Simulation summary

1. Cr2Ga0.25Ge0.75C in P6_3/mmc, hexagonal, random substitutional alloy: DFT-r2SCAN average volume per atom 11.9 A^3/atom
2. triclinic CoCuF6 in P-1, triclinic: r2SCAN+U average volume per atom 11.5 A^3/atom
3. monoclinic MnGeSe4 in P2/m, monoclinic: r2SCAN+rVV10 average volume per atom 22.1 A^3/atom
4. LaSc0.5Rh0.5O3 in Pnma, random alloy: DFT-r2SCAN average volume per atom 12.9 A^3/atom
5. W0.5V0.5 in Im-3m, cubic, random substitutional alloy: DFT-r2SCAN average volume per atom 14.6 A^3/atom
6. Ba0.7Ca1.3CuO3 in Immm, orthorhombic, random substitutional alloy: DFT-r2SCAN average volume per atom 14.1 A^3/atom
7. chalcopyrite CuGaTe2 in I-42d: r2SCAN+rVV10 average volume per atom 26.9 A^3/atom
8. rhombohedral BiSb3Te3 in R-3m, rhombohedral: r2SCAN+rVV10 average volume per atom 32.9 A^3/atom
9. Ag2TeO3 in C2/m: r2SCAN+rVV10 average volume per atom 18.4 A^3/atom; vs experiment: Ag2TeO3 (P21/c): volume = 15.13 Å³/atom (diffraction)
10. RhIn0.5Mn0.5 in Pm-3m, random alloy: DFT-r2SCAN average volume per atom 15.3 A^3/atom
11. rhombohedral Y4C2Te in R-3m, rhombohedral: r2SCAN+rVV10 average volume per atom 22.9 A^3/atom
12. monoclinic ordered Bi2Se0.5S2.5 in C2/m, monoclinic: r2SCAN+rVV10 average volume per atom 28.1 A^3/atom